Calculated properties

D024 TiPd3 (P63/mmc)
functional: vdW-DF2
formation energy: -0.57 eV atom⁻¹
measured: formation enthalpy = -260 kJ/mol (powder, direct synthesis calorimetry)